First-principles data

[r2SCAN+U] schafarzikite (FeSb₂O₄): max. atomic moment = 3.47 μ_B, magnetisation μ0M = 0.00 T, min(E_non-FM) − EFM = -16 meV per magnetic atom [measured: ordered moment = 3.8 μB (for Fe, 4.2 K, neutron powder diffraction)]
[r2SCAN+rVV10] KSc₈B₁₂ in Pmma: max. atomic moment = 0.09 μ_B, magnetisation μ0M = 0.00 T, absolute value of the spin polarization at EF = 0.00 %, min(E_non-FM) − EFM = -10 meV per magnetic atom
[DFT (r2SCAN)] Co2NiN in C2221: max. atomic moment = 1.44 μ_B, magnetisation μ0M = 0.00 T, absolute value of the spin polarization at EF = 0.00 %, min(E_non-FM) − EFM = -29.8 meV per magnetic atom
[r2SCAN+rVV10] Pb₂Mn₅O₁₂ in P1̄: max. atomic moment = 2.51 μ_B, magnetisation μ0M = 0.00 T, min(E_non-FM) − EFM = -4 meV per magnetic atom
[DFT (r2SCAN)] GdY16ScGa6O36 in Cm (remark: the magnetic order is undecided): max. atomic moment = 6.85 μ_B, magnetisation μ0M = 0.10 T, min(E_non-FM) − EFM = 0.0 meV per magnetic atom
[DFT (r2SCAN)] Sr2IrO4 in P-62m (remark: the magnetic order is undecided): max. atomic moment = 0.45 μ_B, magnetisation μ0M = 0.04 T, min(E_non-FM) − EFM = -1 meV per magnetic atom [measured: Sr2IrO4 (I41/acd): saturation moment per atom = 0.0071 μB (polycrystal, 5 K, weak ferromagnet, value at 70 kOe, magnetometry); Sr2IrO4 (tetragonal layered perovskite, I41/acd): ordered moment = 0.208 μB (single crystal, for Ir, 4 K, single-crystal neutron diffraction)]
[DFT (r2SCAN)] MgMnW₃N₅ in R3m (remark: the magnetic order is undecided): max. atomic moment = 3.78 μ_B, magnetisation μ0M = 0.00 T, absolute value of the spin polarization at EF = 0.00 %
[DFT (r2SCAN)] NiCo3Sn6Te6 in P1 (remark: the magnetic order is undecided): max. atomic moment = 0.23 μ_B, magnetisation μ0M = 0.02 T, absolute value of the spin polarization at EF = 23 %, min(E_non-FM) − EFM = 0.0 meV per magnetic atom
[DFT (r2SCAN)] CuCr₂Se₄ in Fd3̄m: max. atomic moment = 2.86 μ_B, magnetisation μ0M = 0.44 T, absolute value of the spin polarization at EF = 52 %, min(E_non-FM) − EFM = 38 meV per magnetic atom [measured: ordered moment = 2.8079 μB (spinel, for Cr, 4.2 K, B site), saturation moment per atom = 0.706 μB (spinel, 4 K)]
[r2SCAN+rVV10] Ba₃ZnRuIrO₉ in P3̄m1: max. atomic moment = 1.38 μ_B, magnetisation μ0M = 0.00 T
[DFT (r2SCAN)] Mn2TiTe4 in Pnma (remark: the magnetic order is undecided): max. atomic moment = 4.27 μ_B, magnetisation μ0M = 0.00 T, absolute value of the spin polarization at EF = 0.00 %, min(E_non-FM) − EFM = -15 meV per magnetic atom
[DFT (r2SCAN)] Sc₁₆AuGe₁₁ in P4̄ (remark: the magnetic order is undecided): max. atomic moment = 0.11 μ_B, magnetisation μ0M = 0.03 T, absolute value of the spin polarization at EF = 17 %, min(E_non-FM) − EFM = 4 meV per magnetic atom
[DFT (LDA)] Na2Ti4Nb4VN11 in R-3m (remark: the magnetic order is undecided): max. atomic moment = 0.44 μ_B, magnetisation μ0M = 0.00 T, absolute value of the spin polarization at EF = 0.00 %, min(E_non-FM) − EFM = -3 meV per magnetic atom
[r2SCAN+U] alpha-Cu(IO₃)₂: max. atomic moment = 0.74 μ_B, magnetisation μ0M = 0.00 T, min(E_non-FM) − EFM = -1 meV per magnetic atom
[DFT (r2SCAN)] Y₁₆Pt₇Ge₈ in Pm (remark: the magnetic order is undecided): max. atomic moment = 0.06 μ_B, magnetisation μ0M = 0.01 T, absolute value of the spin polarization at EF = 1 %
[DFT (r2SCAN)] Ba4TcO6 in P4/mmm: max. atomic moment = 1.48 μ_B, magnetisation μ0M = 0.00 T, min(E_non-FM) − EFM = -367 meV per magnetic atom
[r2SCAN+U] Ni15VSi8O32 in Cm: max. atomic moment = 2.20 μ_B, magnetisation μ0M = 0.00 T, min(E_non-FM) − EFM = -12 meV per magnetic atom
[DFT (r2SCAN)] MnFeNi₄Rh₂ in P4/mmm: max. atomic moment = 3.56 μ_B, magnetisation μ0M = 1.33 T, absolute value of the spin polarization at EF = 26 %, min(E_non-FM) − EFM = 26 meV per magnetic atom
[r2SCAN+U] AlTi₃O₈ in Pmmn (remark: the magnetic order is undecided): max. atomic moment = 0.59 μ_B, magnetisation μ0M = 0.09 T, min(E_non-FM) − EFM = 0.0 meV per magnetic atom
[r2SCAN+rVV10] ordered Ru₂ZnSn₀.₅Ge₀.₅ in P4/mmm (remark: the magnetic order is undecided): max. atomic moment = 0.24 μ_B, magnetisation μ0M = 0.11 T, absolute value of the spin polarization at EF = 36 %, min(E_non-FM) − EFM = 3 meV per magnetic atom
[r2SCAN+U] MnSbO₄ in Cmmm: max. atomic moment = 3.37 μ_B, magnetisation μ0M = 0.00 T, min(E_non-FM) − EFM = -42 meV per magnetic atom
[r2SCAN+U] Sr₇PbCu₁₆O₂₄ in Pmmm: max. atomic moment = 0.59 μ_B, magnetisation μ0M = 0.00 T, min(E_non-FM) − EFM = -167 meV per magnetic atom
[DFT (r2SCAN)] Sc7Co12Ni5 in P-43m: max. atomic moment = 1.61 μ_B, magnetisation μ0M = 0.55 T, absolute value of the spin polarization at EF = 53 %, min(E_non-FM) − EFM = 76 meV per magnetic atom
[r2SCAN+rVV10] CoTa₂F₁₂·2H₂O in P1̄ (remark: the magnetic order is undecided): max. atomic moment = 2.60 μ_B, magnetisation μ0M = 0.15 T, min(E_non-FM) − EFM = 0.0 meV per magnetic atom